Simulation summary

Calculations on CsRb2Ir3S6 (cesium rubidium iridium sulfide) (Cm) with mBJ yield a theoretical band-gap energy of 2.0 eV.
Calculations on Si7C (Amm2) (+2.25% shear deformation between [100] and [001]) with HSE06 yield a lowest q = 0 optical phonon frequency ν_opt (minus sign if imaginary) of 97.79 cm-1.
With rVV10, we obtain for 2H-NbS2 (+6.75% shear deformation between [1-100] and [0001]) a theoretical band-gap energy of 0.0 eV. As measured, unstrained NbS2 (2H, P63/mmc) has a band gap of 0 eV (a metal, no gap).
Calculations on Heusler TiCu2Al (+2% equibiaxial strain in (110)) with LDA yield a lowest q = 0 optical phonon frequency ν_opt (minus sign if imaginary) of 125.9 cm-1.
Calculations on Ga2AlN2P (P3m1) (+1% equibiaxial strain in (11-20)) with r²SCAN yield an out-of-plane strain normal to (11-20) of -0.609 %.
Calculations on Ba3Lu4O9 (barium lutetium oxide) (R3) (+0.75% shear deformation between [1-100] and [0001]) with r²SCAN yield a strain energy per atom of 0.126 meV atom⁻¹ and a σ_shear of 0.334 GPa.
Calculations on In3GaP2Sb2 (Cm) with r²SCAN yield a cell volume per atom of 29 Å3/atom.
With r2SCAN+SOC, we obtain for Cr3Si-type Mo3Al a near-Fermi-level density of states (DOS, window half-width ≈ 0.4 eV) of 0.419 states/eV per atom.
Calculations on LaInAlGe2 (P3m1) with PET-OMAD-S (machine-learned potential) yield a formation energy per atom of -0.4 eV/atom.
With r2SCAN50, we obtain for Cs2NaRhF6 (cesium sodium rhodium fluoride) (Fm-3m) (+1.5% equibiaxial strain in (001)) a theoretical lowest direct band-gap energy E_dir of 8.850 eV.
Calculations on LaSF (P-6m2) with DD-r2SCANH+SOC yield a theoretical band-gap energy of 3.1 eV. As measured, LaSF (P4/nmm) has a band gap of 2.8 eV (optical absorption edge).
Calculations on the Mg-Cu-In compound MgCuIn (F-43m) with HSE06 yield a C44 of 21.31 GPa, a VRH Poisson's ratio of 0.322, an isotropic aggregate VP of 4.033 km s⁻¹, an aggregate shear-wave velocity VS of 2.066 km s⁻¹ and a Debye temperature from elastic wave velocities of 252.1 K.
With HISS, we obtain for Ga2AlPSb2 (P3m1) (-1% equibiaxial strain in (10-10)) (remark: doubtful) a theoretical lowest direct band-gap energy E_dir of 0.396 eV.
Calculations on the Sc-Pt-In compound ScPt2In (I-4m2) with r²SCAN yield a near-Fermi-level density of states (DOS, window half-width ≈ 0.2 eV) of 0.321 states/eV per atom, a mean Fermi speed of 6.721 10⁵ m/s, a Drude ħω_p (rms average over x, y and z) of 4.816 eV, a bare in-plane plasma frequency ωp,ab of 5.252 eV, an intraband plasma energy for polarisation parallel to the c axis of 3.800 eV and a ρ0λ averaged over transport directions of 15.44 10⁻¹⁶ Ω m².
Calculations on MgGeP2 (I-42d) with r²SCAN yield a unit cell dimension a of 5.757 Å, a length of lattice vector c of 10.62 Å, a D_calc of 2.999 g cm⁻³, a mean nearest-neighbor separation of 2.383 Å and an average nearest-neighbor distance around P (CN = 4) of 2.434 Å. Experimentally, MgGeP2 (sphalerite, F-43m) has a density of 2.92 g/cm³ (298 K, X-ray).
With PBEsol on HSE06 bands + spin-orbit coupling, we obtain for 2H-WSe2 (P63/mmc) (+3.6% shear deformation between [11-20] and [0001]) (remark: doubtful) a direction-averaged μe at 300 K of 205.1 cm²/(V s). Experiment gives unstrained WSe2 (P63/mmc) an electron mobility of 100 cm²/(V s).